Simulation summary

PBEsol predicts that Sc2CoNi3Sn2 in Pn-3m, No. 224 has a net magnetic moment μ of 0.00 μB/atom.

As measured, Cu2TiAl (Fm-3m) has a volume of 13.66 Å³/atom (diffraction). r2SCAN predicts that L21 Cu2TiAl has a mean atomic volume of 13.3 Å3/atom.

r2SCAN predicts that LiPd2F5 in I4_1/amd, No. 141 has a largest altermagnetic splitting between spin-up and spin-down bands of 0.27 eV, a mean altermagnetic band splitting of 0.056 eV and an energy of the lowest non-altermagnetic order relative to the lowest altermagnetic order of 12.8 meV per magnetic atom.

r2SCAN gives NaCuMnS2 in Fdd2, No. 43 a calculated density of 3.53 g/cm³ and a cohesive energy of 3.73 eV/atom.

r2SCAN gives FeOsTe4 in P2/m, No. 10 a calculated band gap of 0.55 eV.

r2SCAN predicts that NaSr3IrO6 in R-3c has a calculated density of 6.17 g/cm³, a decomposition energy ΔE_d (compound minus competing phases) of -66 meV per atom, a cohesive energy of 5.10 eV/atom and a DOS(E_F) of 0.09 per eV per atom.

r2SCAN+U gives K2Mn2TeO6 in C2/m, No. 12 a calculated smallest direct gap of 1.88 eV.

r2SCAN+U predicts that KFe5O6 in P1, No. 1 has a maximum local magnetic moment of 3.70 Bohr magnetons, a spontaneous magnetization of 0.00 T, an absolute value of the spin polarization at E_F of 0.0 % and a FM stabilisation energy against the most favourable competing order of -42 meV per magnetic atom.

r2SCAN predicts that CrVO4 in I4_1md, No. 109 has a net magnetic moment μ of 0.50 μB/atom.

HSE06 gives Ba3Ag2Zn2Sb4 in P-3m1, No. 164 a calculated band gap of 0.00 eV.

PBE gives Tm3GeO in Pm-3m, No. 221 a mean atomic volume of 19.5 Å3/atom.

r2SCAN+U predicts that K2FeAuF6 in I4/mmm, No. 139 has a calculated density of 4.36 g/cm³.

r2SCAN predicts that Na2BeCoO4 in Pc, No. 7 has a calculated density of 3.19 g/cm³, a decomposition energy ΔE_d (compound minus competing phases) of 64 meV per atom and a cohesive energy of 4.54 eV/atom.

r2SCAN+U gives Cs3CoO3(O2) in C2/m, No. 12 a maximum local magnetic moment of 2.84 Bohr magnetons, a spontaneous magnetization of 0.00 T and a FM stabilisation energy against the most favourable competing order of -207 meV per magnetic atom.

PBEsol gives Li2CuO2 in C2/m a frontier d-electron bandwidth W of 1.13 eV, a magnitude of the largest tight-binding hopping matrix element of the frontier d bands of 0.118 eV and an on-site energy spread within the frontier d manifold of 0.00 eV.

an optimally tuned hybrid (PBE-based, with a spin-orbit correction) predicts that Rb3KAs2O5 in Cm, No. 8 has a calculated lowest direct band gap minus fundamental band gap from the optimally tuned hybrid of 0.05 eV.

r2SCAN predicts that NaP in P2_1/c, No. 14 has a net magnetic moment μ of 0.00 μB/atom.

r2SCAN predicts that PdZr2O5 in Cmmm has a mean atomic volume of 14.8 Å3/atom.

r2SCAN linear response predicts that SrFe2S3 in Pm, No. 6 has a spin-wave bandwidth (linear response) of 321 meV, a Weiss temperature from linear-response exchange parameters of 91 K, a magnon velocity v_m calculated by the linear-response method of 46.4 km s⁻¹ and a T_N^MFA (linear response) of 1425 K.

r2SCAN gives Ca2PbIrO6 in Pc, No. 7 a formation energy of -1.94 eV/atom.

When GdCl3 (P63/m) is measured, the formation enthalpy is -240.09 kcal/mol, or -2.6028 eV/atom (298 K, solution calorimetry). r2SCAN predicts that GdCl3 in P6_3/m, No. 176 has a formation energy of -2.60 eV/atom.

r2SCAN+U gives KAgV2O6 in C2/c, No. 15 a calculated density of 3.81 g/cm³ and a decomposition energy ΔE_d (compound minus competing phases) of -8 meV per atom.

r2SCAN predicts that NaAlSi in F-43m, No. 216 has a calculated density of 2.12 g/cm³, a decomposition energy ΔE_d (compound minus competing phases) of 175 meV per atom and a cohesive energy of 3.08 eV/atom.

r2SCAN+U predicts that Ni2FeF6 in P4_2/mnm, No. 136 has a largest altermagnetic splitting between spin-up and spin-down bands of 0.02 eV, a mean altermagnetic band splitting of 0.008 eV and an energy of the lowest non-altermagnetic order relative to the lowest altermagnetic order of 4.9 meV per magnetic atom.

r2SCAN+U+rVV10 gives Rb4FeSbCl12 in P4/mmm a calculated density of 3.20 g/cm³ and a decomposition energy ΔE_d (compound minus competing phases) of -38 meV per atom.

HSE06 predicts that Na3PSe4 in P-42_1c, No. 114 has a calculated band gap of 2.09 eV.

In experiments on Li2O2 (P63/mmc), the optical gap is 3.0 eV (powder, 295 K, UV/Vis diffuse reflectance). HSE06 gives Li2O2 in P2_1/c, No. 14 a calculated band gap of 5.08 eV.

r2SCAN gives ThAsNSe2 in P2_1/m, No. 11 a net magnetic moment μ of 0.00 μB/atom.

r2SCAN predicts that ScPt2Be in P4/mmm, No. 123 has a calculated band gap of 0.00 eV.

r2SCAN+rVV10 predicts that LiLuZnAs2 in P3m1, No. 156 has a mean atomic volume of 19.2 Å3/atom.

DD-r2SCANH with spin-orbit coupling predicts that delafossite CuScO2 in R-3m has an E_g^dir − E_g (DD-r2SCANH) of 0.04 eV.

When Zn0.8Mn0.2Se (alloy, wurtzite, P63mc) is measured, the density is 5.0685 g/cm³ (X-ray density, X-ray diffraction). r2SCAN gives Zn4MnSe5 in Cm, No. 8 a calculated density of 5.09 g/cm³, a decomposition energy ΔE_d (compound minus competing phases) of 7 meV per atom and a cohesive energy of 3.04 eV/atom.